Simulation summary

Tl2HgSiSe4 (I-42m), under an applied pressure of 2 GPa by DFT (LDA) -> cell volume per atom 23.8 Å³/atom
SrPtGe3 (Fmm2) by DFT-HSE06 -> cell volume per atom 20.5 Å³/atom
trigonal GST147, uniaxial strain ∥ [1-100]: +1.6% by r2SCAN+rVV10 -> cell volume per atom 31.8 Å³/atom
CsIrS2 (R3m) by DFT-HSE06 -> cell volume per atom 22.3 Å³/atom
Ca4AlCo3O10 (Cm) by DFT-r2SCAN -> cell volume per atom 11.7 Å³/atom
AgAlTe2O8 (C2/m) by r2SCAN50 -> cell volume per atom 13.5 Å³/atom
GaAlPSb (Pmc21) by DFT-PBEsol -> cell volume per atom 24.2 Å³/atom
TiCu2Ga (P4/mmm) by PET-MAD-S 1.6 (machine-learned potential) -> cell volume per atom 13.6 Å³/atom
Hf2N2O (I4/mmm) by PET-OMAD-S (machine-learned potential) -> cell volume per atom 17.0 Å³/atom
CsRbAgSb (Ama2) by r2SCANh -> cell volume per atom 40.5 Å³/atom
Ni6SnPb (Cmmm) by PET-OMat-S (machine-learned potential) -> cell volume per atom 13.3 Å³/atom
MoO3 (Pnna) by DFT-r2SCAN -> cell volume per atom 13.7 Å³/atom; vs experiment: MoO3 (Pnma): volume 12.69 Å³/atom (diffraction)
HfIr3 (Pm-3m), at 2 GPa by DFT (LDA) -> cell volume per atom 14.8 Å³/atom; vs experiment: HfIr3 (Pm-3m) at ambient pressure: volume 15.23 Å³/atom (diffraction)
ZnHfO3 (R3c) by r2SCAN+D3(BJ)-ATM -> cell volume per atom 11.5 Å³/atom
B1 scandium monoselenide, under biaxial strain of -0.75% in the (110) plane by SevenNet-l3i5 (machine-learned potential) -> cell volume per atom 20.4 Å³/atom; vs experiment: unstrained ScSe (Fm-3m): volume 20.09 Å³/atom (diffraction)
In2Ga5As7 (R3m) by HSEsol -> cell volume per atom 23.8 Å³/atom
RbTlCuAuI4 (C2), uniaxial strain ∥ [100]: -1% by DFT-r2SCAN -> cell volume per atom 39.7 Å³/atom
MgAl2Te4 (R-3m) by rev-vdW-DF2 -> cell volume per atom 31.2 Å³/atom
ZrPtNi4 (F-43m), under an applied pressure of 2.5 GPa by DFT-r2SCAN -> cell volume per atom 12.5 Å³/atom
BaMgBiH (P4/nmm) by DFT-HSE06 -> cell volume per atom 26.6 Å³/atom
Ca3MgCu2 (P4/mmm), -1% biaxial strain in the (100) plane by BEEF-vdW -> cell volume per atom 25.8 Å³/atom
SrPdSb (P-6m2), uniaxial strain ∥ [1-100]: +2% by DFT-PBEsol -> cell volume per atom 26.3 Å³/atom
molybdenum dinitride (P-6m2), under an applied pressure of 2.5 GPa by DFT-PBEsol -> cell volume per atom 9.2 Å³/atom
Cr3Ge (Pm-3n), -3% biaxial strain in the (001) plane by DFT (LDA) -> cell volume per atom 10.7 Å³/atom